DFT results

ScSb2O4Cl [P4/mmm] by MGGAC -> calculated minimum direct energy gap 1.997 eV
orthorhombic elemental selenium (Se) [C222₁], uniaxial ε_[100] = +1%, ε_⊥ = 0 by HSE06+D3(BJ) -> calculated minimum direct energy gap 2.086 eV; vs observed: unstrained Se (P3221): smallest direct gap = 1.95 eV (at an unstated temperature)